First-principles data

Task: estimate the PBEsol result for V2MgO5 (Cmcm, #63) (at 12 GPa).
Answer: mean atomic volume 11.4 Å^3/atom

Q: What does PBEsol give for ZnCaBaSe3 (P1, #1) (P1 order with 61% unlike pairs)?
A: The mean atomic volume is 27.4 Å^3/atom.

Task: estimate the WC result for MgGe2 (R-3m).
Answer: mean atomic volume 20.8 Å^3/atom

Q: What does r2SCAN give for NiCoCaSiGe (P4mm, #99)?
A: The mean atomic volume is 15.5 Å^3/atom.

Task: estimate the vdW-DF-C09 result for InCuIrTa (F-43m, #216).
Answer: mean atomic volume 15.8 Å^3/atom

Q: What does MACE-MPA-0 (machine-learned potential) give for HfGd3O (P-4m2, #115)?
A: The mean atomic volume is 23.1 Å^3/atom.

Task: estimate the LDA result for GaZn3Sr4 (Pmm2, #25) (remark: doubtful: it relaxed to a cell whose proportions differ from the given one's by over 8%).
Answer: mean atomic volume 28.3 Å^3/atom

Q: What does rVV10+U give for U3O8 (P-31m)?
A: The mean atomic volume is 14.2 Å^3/atom.
Measurements on U3O8 (P-31m) find a volume of 15.12 Å³/atom (diffraction).

Q: What does rev-vdW-DF2 give for TlGaSTe (P3m1) (+2% biaxial strain in the (0001) plane)?
A: The mean atomic volume is 29.9 Å^3/atom.

Q: What does PET-OMat-S (machine-learned potential) give for Ti2Te3 (R-3, #148) (+3% biaxial strain in the (10-10) plane)?
A: The mean atomic volume is 26.7 Å^3/atom.

Q: What does EAM (force field) give for Al2AgCo (Fm-3m, #225) (at 2.5 GPa)?
A: The mean atomic volume is 15.2 Å^3/atom.

Q: What does r2SCAN+rVV10+SOC give for C12H4I4O2S4 (P-1, #2)?
A: The mean atomic volume is 16.6 Å^3/atom.
In experiments on it, the volume is 17.76 Å³/atom (300 K, diffraction).

Task: estimate the r2SCAN result for W3Ta2 (R-3m, #166).
Answer: mean atomic volume 16.6 Å^3/atom

Q: What does HSE06 give for HfKCs2OF5 (I4mm, #107)?
A: The mean atomic volume is 20.3 Å^3/atom.

Task: estimate the PBEsol result for Pb4SnS2Te3 (I4mm, #107) (+0.8% biaxial strain in the (001) plane).
Answer: mean atomic volume 30.5 Å^3/atom

Q: What does PET-OMat-S+D3(BJ) (machine-learned potential) give for RuO4 (C2/c, #15) (at 2 GPa)?
A: The mean atomic volume is 14.1 Å^3/atom.